First-principles data

MnIr5 (P2/m); r2SCAN meta-GGA; cell volume per atom: 14.1 Å³ per atom
MgAl10O16 (R3m); r²SCAN+rVV10; cell volume per atom: 9.2 Å³ per atom
CrTi2O5 (Cmcm); r²SCAN+U; cell volume per atom: 11.7 Å³ per atom [observed: CrTi2O5 (C2/c): volume 10.37 Å³/atom (diffraction)]
Ba2Y2O5 (C2/m); r2SCAN meta-GGA; cell volume per atom: 17.4 Å³ per atom
ScHf6N (C2/c); DFT (PBEsol); cell volume per atom: 19.5 Å³ per atom
Ga2AlSb3 (I-4m2); r2SCAN meta-GGA; cell volume per atom: 29.0 Å³ per atom
Sr3Ni6Sb4P2 (Immm); r2SCAN meta-GGA; cell volume per atom: 19.3 Å³ per atom
L21 Ni2MnSb; r2SCAN meta-GGA; cell volume per atom: 13.7 Å³ per atom [observed: volume 13.50 Å³/atom (diffraction)]
La3ScO6 (R-3), spin polarisation off; r2SCAN meta-GGA; cell volume per atom: 16.5 Å³ per atom
Pt11GaGe24 (P2/m); r2SCAN meta-GGA; cell volume per atom: 17.9 Å³ per atom
LiTi2O4 (P2/m); r²SCAN+U; cell volume per atom: 10.7 Å³ per atom [observed: LiTi2O4 (Fd-3m): volume 10.55 Å³/atom (diffraction)]
Ge23RuO48 (C2); r²SCANh; cell volume per atom: 13.6 Å³ per atom
In2AsS (P4/mmm); r²SCANh; cell volume per atom: 22.2 Å³ per atom
natisite-type Li2TiSiO5; r2SCAN meta-GGA; cell volume per atom: 10.1 Å³ per atom
Hf2TiO6 (Pbcn); r2SCAN meta-GGA; cell volume per atom: 11.4 Å³ per atom
CaGa2I6 (P4_2/m); r²SCAN+rVV10; cell volume per atom: 42.7 Å³ per atom
HgIn4As4Se (R3m); r²SCAN+rVV10; cell volume per atom: 28.3 Å³ per atom
Re2C (Pbcn); r2SCAN meta-GGA; cell volume per atom: 11.8 Å³ per atom
HgInAsSe (R3m); r²SCAN+rVV10; cell volume per atom: 28.5 Å³ per atom
CaBi2Te4 (R-3m); HSE06 hybrid DFT; cell volume per atom: 35.9 Å³ per atom
CaAl2As2 (R-3m); r2SCAN meta-GGA; cell volume per atom: 23.3 Å³ per atom
ScCu4Al (Cmmm); r2SCAN meta-GGA; cell volume per atom: 14.1 Å³ per atom
B1 CdSe; r2SCAN meta-GGA; cell volume per atom: 23.0 Å³ per atom [observed: CdSe (P63mc): volume 28.05 Å³/atom (diffraction)]
Hf24Ge24N (Pm), spin polarisation off; r2SCAN meta-GGA; cell volume per atom: 18.0 Å³ per atom